Computed values

Calculations on Co2Ni3Cu2Al7 in Amm2 with MACE-MPA-0 (machine-learned potential) yield a formation energy per atom of -0.52 eV per atom. Experiment gives unstrained Au2V (Cmcm) a volume of 15.93 Å³/atom (diffraction). With HSE, we obtain for Au2V in Cmcm (-3% uniaxial deformation along [100]) (remark: doubtful) a volume of 16.9 A^3/atom. Calculations on C2CuN3 in Cmcm with r²SCAN (remark: doubtful) yield a hole conductivity effective mass (directional harmonic mean) of 1.007 m_0. Calculations on Co3NiSi4Zr4 in I-42m ((001) in-plane biaxial strain of +1.5%) with SCAN+rVV10 yield an electronic DOS in a window of about ±0.4 eV centered on the Fermi energy of 0.617 states/eV per atom, a DOS spin polarization near E_F of -65.72 % and a maximum site-projected spin moment of 0.966 Bohr magnetons. Calculations on BiHSrZn in P3m1 with optPBE-vdW yield a hole conductivity effective mass (directional harmonic mean) of 0.052 m_0. With r²SCAN, we obtain for LaNO2Zr in Pmma a length of lattice vector a of 5.995 angstrom, a b of 3.989 angstrom, a cell parameter along the c axis of 6.041 angstrom, a crystallographic density D_x of 6.349 g/cm^3, an average distance from each atom to its closest neighbor of 2.157 angstrom and a shortest Zr nearest-neighbor distance of 2.058 angstrom. With r²SCAN+D3(BJ), we obtain for ordered W0.75Mo0.25SeTe in Pm a volume of 24.1 A^3/atom. Calculations on Mg2N3Ta in C2/c with HSE yield a shortest N–neighbor distance in the first coordination shell of 1.914 angstrom and a distance from nitrogen to the furthest atom in its first coordination sphere of 2.229 angstrom. Calculations on Be4ZnTe5 in I-4m2 with GGA-PBEsol (remark: without LO-TO splitting) yield a highest Γ-point phonon frequency of 524 1/cm. With MACE-MPA-0+D3(BJ) (machine-learned potential), we obtain for Al2MgO6Sn in P-3m1 a formation energy per atom of -2.64 eV per atom. Calculations on Al2OSc4 in I4/mmm with MACE-MPA-0 (machine-learned potential) yield a lowest zone-center optical phonon frequency (negative if imaginary) of 117.0 1/cm. With PET-OMAD-S (machine-learned potential), we obtain for Hg3SbI3 in Pm a lowest zone-center optical phonon frequency (negative if imaginary) of 15.66 1/cm.